DFT results

According to LDA, TiSi2C3 (I-4m2) has a mean atomic volume of 11.0 Å³ per atom. According to GGA-PBE, NaNCO (R3m) has a hole effective mass (harmonic mean over directions) of 2.631 m_e. According to rev-vdW-DF2, Si2GeSn (Pmm2) (+2.25% biaxial strain in the (001) plane) has a softest optical mode frequency at q = 0 (negative if unstable) of 74.96 1/cm. At the PET-OMat-S (machine-learned potential) level, rhombohedral aluminum carbide (R-3m) ((0001) in-plane biaxial strain of -2.4%) shows a softest optical mode frequency at q = 0 (negative if unstable) of 157.8 1/cm, an orientation-averaged phonon thermal conductivity at 300 K of 29.85 W/mK, a 300 K lattice thermal conductivity (LTC) transverse to the c axis of 33.72 W/mK, a lattice thermal conductivity κL along c at 300 K of 22.10 W/mK and an average lattice thermal conductivity of the isotopically pure crystal at 300 K of 29.93 W/mK. According to r²SCAN, Co2P (Fm-3m) has a near-Fermi-level density of states (DOS, window half-width ≈ 0.2 eV) of 0.461 states/eV per atom and a ⟨vF⟩ of 5.552 10⁵ m/s. According to PET-OMAD-S (machine-learned potential), B2 AuZn has a formation energy of -0.23 eV atom⁻¹. In the lab, it shows a formation enthalpy of -46.1 kJ/mol (298 K). According to GW (G0W0@LDA), 2H-silicon has a calculated bandgap energy of 0.99 eV. In the lab, Si (P63/mmc) shows a band gap of 1.2 eV (4-layer polytype, optical transmission). At the GGA-PBEsol level, zinc-blende boron nitride ((110) in-plane biaxial strain of +3%) shows a softest optical mode frequency at q = 0 (negative if unstable) of 932.7 1/cm, an orientation-averaged phonon thermal conductivity at 300 K of 605.1 W/mK and an average lattice thermal conductivity of the isotopically pure crystal at 300 K of 1258 W/mK. Experimentally, unstrained BN (cubic, F-43m) has a thermal conductivity of 6 W/(cm K) (polycrystal).